PBEsol run on SrLaFe2O5 [#123] finished: magnetic moment = 0.8 μB per atom
RS-DDH run on CsAgCdS2 [#119] finished: computed smallest direct gap = 2.272 eV, median energy of the optical transitions = 7.213 eV; vs experimental value: CsAgCdS2 (alloy, I4/mmm): band gap 2.42 eV (diffuse reflectance)